DFT results

CsNCO (space group R3m) was studied in MACE-MPA-0 (machine-learned potential) (remark: without LO-TO splitting), where its highest optical phonon frequency at Γ equals 2082 cm⁻¹.
Within SevenNet-l3i5 (machine-learned potential), Ta2Ti3C2N3 (space group P3m1, no. 156) (remark: without LO-TO splitting) is found to have a highest optical phonon frequency at Γ of 704 cm⁻¹.
MgZrNi2 (space group Fm-3m, no. 225) (+0.75% [001]/[110] shear strain) was studied in vdW-DF2 (remark: without LO-TO splitting), where its highest optical phonon frequency at Γ equals 297 cm⁻¹.
Within DFT (PBEsol), VNb (space group Cmmm, no. 65) (remark: without LO-TO splitting) is found to have a highest optical phonon frequency at Γ of 228 cm⁻¹.
CuMnSb (space group P4/nmm, no. 129) was studied in DFT (PBEsol) (remark: without LO-TO splitting), where its highest optical phonon frequency at Γ equals 268 cm⁻¹.
Within optB88-vdW, K2NaCaF6 (space group Fm-3m, no. 225) (pressurized to 6 GPa) (remark: without LO-TO splitting) is found to have a highest optical phonon frequency at Γ of 535 cm⁻¹.
Within CHGNet 0.3.0 (machine-learned potential), Ti4Ni4In2BiSb (space group I-4, no. 82) (-1.5% isotropic strain within the (001) plane) (remark: without LO-TO splitting) is found to have a highest optical phonon frequency at Γ of 239 cm⁻¹.
Within MACE-MPA-0 (machine-learned potential), CaYCuAg (space group F-43m) (remark: without LO-TO splitting) is found to have a highest optical phonon frequency at Γ of 174 cm⁻¹.
La2CdCu (space group P4/mmm, no. 123) was studied in PET-OMat-S (machine-learned potential) (remark: without LO-TO splitting), where its highest optical phonon frequency at Γ equals 105 cm⁻¹.
ZrRu2Si (space group Fm-3m) was studied in r2SCAN meta-GGA (remark: without LO-TO splitting), where its highest optical phonon frequency at Γ equals 261 cm⁻¹.
Within r2SCAN meta-GGA, PtIn2 (space group Fm-3m) (+4.5% shear strain between [110] and [001]) (remark: without LO-TO splitting) is found to have a highest optical phonon frequency at Γ of 142 cm⁻¹.
Cs2AgAuTe2 (space group P-6m2) (+1% uniaxial strain along [0001]) was studied in PET-OMat-S+D3(BJ) (machine-learned potential) (remark: without LO-TO splitting), where its highest optical phonon frequency at Γ equals 142 cm⁻¹.
WRuCo2 (space group I-4m2, no. 119) was studied in HSE12s (remark: doubtful; without LO-TO splitting), where its highest optical phonon frequency at Γ equals 283 cm⁻¹.
KTlO2 (space group R-3m, no. 166) was studied in HSE06 hybrid DFT (remark: without LO-TO splitting), where its highest optical phonon frequency at Γ equals 445 cm⁻¹.
Within r2SCAN meta-GGA, HfSn2 (space group Cmcm, no. 63) (-0.75% isotropic strain within the (001) plane) (remark: without LO-TO splitting) is found to have a highest optical phonon frequency at Γ of 179 cm⁻¹.
Ca2SnGeTe4 (space group P2/m, no. 10) was studied in DFT-LDA (remark: without LO-TO splitting), where its highest optical phonon frequency at Γ equals 204 cm⁻¹.
Within PET-OMAD-S (machine-learned potential), Cd2HgZnSe4 (space group P-4m2) (remark: without LO-TO splitting) is found to have a highest optical phonon frequency at Γ of 203 cm⁻¹.
LuZrTi2P2 (space group I4mm, no. 107) was studied in PET-OMat-S (machine-learned potential) (remark: without LO-TO splitting), where its highest optical phonon frequency at Γ equals 335 cm⁻¹.
Within BEEF-vdW, platinum diantimonide (space group Fm-3m, no. 225) (remark: without LO-TO splitting) is found to have a highest optical phonon frequency at Γ of 124 cm⁻¹. As measured, PtSb2 (Pa-3) has a highest zone-centre phonon of 202 cm⁻¹ (single crystal, 295 K, far-infrared reflectivity).
Hf2CrMn2Fe (space group C2/m, no. 12) was studied in r2SCAN meta-GGA (remark: doubtful; without LO-TO splitting), where its highest optical phonon frequency at Γ equals 345 cm⁻¹.
Within HSE06 hybrid DFT, YGaAl2N4 (space group Pmm2, no. 25) (under uniaxial strain of +2.4% in the [010] direction) (remark: without LO-TO splitting) is found to have a highest optical phonon frequency at Γ of 734 cm⁻¹.
Ba2SrRuS6 (space group R-3, no. 148) was studied in MACE-MPA-0 (machine-learned potential) (remark: not the ground state; without LO-TO splitting), where its highest optical phonon frequency at Γ equals 352 cm⁻¹.
Within r2SCAN meta-GGA, K2ThCu2S4 (space group C2/m, no. 12) ((100)-plane biaxial strain: +1.5%, cell clamped out of plane) (remark: without LO-TO splitting) is found to have a highest optical phonon frequency at Γ of 307 cm⁻¹.
Within HSEsol, BaPdZnIn (space group R3m, no. 160) (remark: without LO-TO splitting) is found to have a highest optical phonon frequency at Γ of 182 cm⁻¹.
Sc2Pt4Cu2B (space group I4/mmm, no. 139) was studied in SevenNet-0 (machine-learned potential) (remark: without LO-TO splitting), where its highest optical phonon frequency at Γ equals 449 cm⁻¹.
Within PET-MAD-S 1.6 (machine-learned potential), BaZnAsH (space group P4/nmm) (remark: without LO-TO splitting) is found to have a highest optical phonon frequency at Γ of 872 cm⁻¹.
AlTlBi2 (space group I-42d, no. 122) was studied in HSE06 hybrid DFT (remark: without LO-TO splitting), where its highest optical phonon frequency at Γ equals 280 cm⁻¹.
Mg2SiO4 (space group I-42d) (at 6 GPa) was studied in DFT (PBEsol) (remark: without LO-TO splitting), where its highest optical phonon frequency at Γ equals 958 cm⁻¹. When Mg2SiO4 (Fd-3m) at ambient pressure is measured, the highest zone-centre phonon is 834 cm⁻¹ (Raman).
Li2HgBr4 (space group I-42m) (at 0.5 GPa) was studied in r²SCAN+D4 (remark: without LO-TO splitting), where its highest optical phonon frequency at Γ equals 338 cm⁻¹.
Ta3N2 (space group R-3c, no. 167) was studied in MACE-MPA-0 (machine-learned potential) (remark: without LO-TO splitting), where its highest optical phonon frequency at Γ equals 559 cm⁻¹.
Fr5CuO2Te (space group P4/mmm) was studied in DFT (PBEsol) (remark: without LO-TO splitting), where its highest optical phonon frequency at Γ equals 603 cm⁻¹.
Within r2SCAN meta-GGA, Cd2ZnF6 (space group P-3m1, no. 164) (remark: without LO-TO splitting) is found to have a highest optical phonon frequency at Γ of 502 cm⁻¹.